{"compound": "AuGe2Sr", "space_group": "Cmcm", "method": "MACE-MPA-0 (machine-learned potential)", "V/N [Å³/atom]": 23.8}
{"compound": "Nb7Ru", "space_group": "Im-3m", "method": "DFT-LDA", "V/N [Å³/atom]": 16.7}
{"compound": "N5W2Zr3", "space_group": "P-6m2", "method": "GGA-PBEsol", "V/N [Å³/atom]": 11.2}
{"compound": "WZnAl2", "space_group": "I4/mmm", "method": "r²SCAN", "V/N [Å³/atom]": 14.6}
{"compound": "Bi2FeNb6", "space_group": "P-62m", "method": "r²SCAN", "V/N [Å³/atom]": 18.9}
{"compound": "AgC2N3", "space_group": "Pnma", "system": "at 4 GPa", "method": "r²SCAN", "V/N [Å³/atom]": 12.5, "experiment": "AgC2N3 (Pnma) at ambient pressure: volume 14.53 Å³/atom (diffraction)"}
{"compound": "B2Nb3", "space_group": "P4/mbm", "method": "DFT-LDA", "V/N [Å³/atom]": 12.2}
{"compound": "BiCsHIn", "space_group": "P3m1", "method": "GGA-PBEsol", "V/N [Å³/atom]": 32.2}
{"compound": "As2Ca2PPb2Sb", "space_group": "P1", "method": "GGA-PBEsol", "V/N [Å³/atom]": 30.0}
{"compound": "P2S7", "space_group": "P-1", "method": "r2SCAN+D3(BJ)", "V/N [Å³/atom]": 23.7}
{"compound": "D03 trimanganese silicide", "system": "biaxially strained by +1% in the (001) plane", "method": "GGA-PBEsol", "remark": "doubtful", "V/N [Å³/atom]": 10.9, "experiment": "unstrained Mn3Si (Fm-3m): volume 11.71 Å³/atom (diffraction)"}
{"compound": "dibismuth tritelluride", "space_group": "P21/m", "method": "r2SCAN+D4", "V/N [Å³/atom]": 36.5, "experiment": "Bi2Te3 (R-3m): volume 33.95 Å³/atom (diffraction)"}
{"compound": "Sc2InO", "space_group": "R-3m", "method": "r²SCAN", "V/N [Å³/atom]": 16.9}
{"compound": "calcium dicarbide", "space_group": "I4/mmm", "system": "at a pressure of 2 GPa", "method": "PBEsol+D3(BJ)", "V/N [Å³/atom]": 14.5, "experiment": "CaC2 (P-1) at ambient pressure: volume 16.32 Å³/atom (diffraction)"}
{"compound": "CoFe3Ni6Pd2", "space_group": "P4mm", "system": "biaxially strained by +1.5% in the (110) plane", "method": "GGA-PBEsol", "V/N [Å³/atom]": 11.7}
{"compound": "W2MoSe6", "space_group": "P-6m2", "system": "-1.5% biaxial strain in the (0001) plane", "method": "PET-MAD-S 1.6+D3(BJ) (machine-learned potential)", "V/N [Å³/atom]": 20.7}
{"compound": "AgBr3", "space_group": "R-3m", "method": "GGA-PBEsol", "V/N [Å³/atom]": 30.1}
{"compound": "Cl6SnZn", "space_group": "R-3", "system": "biaxially strained by -1.5% in the (0001) plane", "method": "PET-OMat-S (machine-learned potential)", "V/N [Å³/atom]": 24.0}
{"compound": "C6HI2N3O6", "space_group": "C2", "method": "SevenNet-l3i5+D3(BJ) (machine-learned potential)", "V/N [Å³/atom]": 14.9}
{"compound": "Co4PSi3Y2", "space_group": "P4mm", "system": "non-spin-polarized", "method": "r²SCAN", "V/N [Å³/atom]": 14.2}
{"compound": "MoNb10", "space_group": "C2/m", "system": "at a pressure of 2 GPa", "method": "HSE", "V/N [Å³/atom]": 17.4}
{"compound": "CuRhTi4", "space_group": "P4/mmm", "method": "SevenNet-0 (machine-learned potential)", "V/N [Å³/atom]": 15.6}
{"compound": "Sn3Te4", "space_group": "C2/m", "system": "at a pressure of 4.5 GPa", "method": "SevenNet-0 (machine-learned potential)", "V/N [Å³/atom]": 30.1}
{"compound": "fcc neptunium dihydride", "system": "biaxially strained by +2.4% in the (001) plane", "method": "r²SCAN", "remark": "not the ground state", "V/N [Å³/atom]": 12.1}
{"compound": "Au3Ag6In2", "space_group": "C2/m", "method": "r2SCAN+rVV10", "V/N [Å³/atom]": 17.7}
{"compound": "B4Hf3", "space_group": "Immm", "system": "at a pressure of 5 GPa", "method": "HSEsol", "V/N [Å³/atom]": 11.2}
{"compound": "As5Ga3In5Sb3", "space_group": "R3m", "method": "GGA-PBEsol", "V/N [Å³/atom]": 28.5}
{"compound": "Pd2Ta3", "space_group": "I4/mmm", "method": "PET-OMAD-S (machine-learned potential)", "V/N [Å³/atom]": 16.4}
{"compound": "Pb5Sn2Te7", "space_group": "Immm", "system": "Immm-type order, 29% pairs of dissimilar atoms", "method": "GFN1-xTB (tight binding)", "V/N [Å³/atom]": 28.7}
{"compound": "Ge7S2SeTe4", "space_group": "R3m", "system": "biaxially strained by -0.8% in the (0001) plane", "method": "GGA-PBEsol", "V/N [Å³/atom]": 23.3}
{"compound": "C7H5NO5", "space_group": "P-1", "system": "biaxially strained by -1.5% in the (001) plane", "method": "r2SCAN+D3(BJ)", "V/N [Å³/atom]": 9.5, "experiment": "unstrained C7H5NO5 (P-1): volume 10.21 Å³/atom (298 K, diffraction)"}
{"compound": "cubic perovskite F3NiTl", "method": "r2SCAN+rVV10", "remark": "not the ground state", "V/N [Å³/atom]": 13.4}